In the lab, Pt2Si (I4/mmm) shows a volume of 15.49 Å³/atom (diffraction).
Q: What does DFT (PBEsol) give for hexagonal diplatinum silicide?
A: The volume is 14.3 Å³/atom.

Q: What does RPBE give for the (100) facet of HgMg4Te5 in No. 82 (20.4 Å thick film) (remark: doubtful: it includes the strain energy of another functional's geometry)?
A: The surface energy is 0.45 J/m2.

Task: estimate the rev-vdW-DF2 result for the (110) facet of LiPdGa2 in No. 225 (6.6 Å thick film) (remark: doubtful: it includes the strain energy of another functional's geometry).
Answer: surface energy 0.91 J/m2

Q: What does DFT (PBEsol) give for a neutral missing Sn atom (VSn) in rutile tin dioxide (24-atom host supercell)?
A: The net spin moment of the cell is 3.989 μB and the largest spin moment on one atom is 0.563 μB.

Task: estimate the DFT (PBE) result for a neutral Al vacancy (site 1 of 3) in In2Al3As4Sb in Cm (30-atom cell) (remark: doubtful: the moment doesn't fit the electron count, so bands are partly filled on this k-mesh).
Answer: net spin moment of the cell 1.446 μB and largest spin moment on one atom 0.184 μB

Task: estimate the vdW-DF-C09 result for cadmium chloride in No. 164.
Answer: elastic constant C44 9.07 GPa and Poisson's ratio (Hill average) 0.293

Q: What does r2SCAN meta-GGA give for SnGe3SSe3 in No. 6?
A: The theoretical band gap is 1.00 eV.

Task: estimate the DFT (PBE) result for CuZnAl4 in No. 97.
Answer: lattice constant a 6.178 Å, lattice constant c 4.926 Å, density 4.184 g/cm³, mean distance to the nearest neighbour 2.583 Å and shortest distance between two atoms 2.463 Å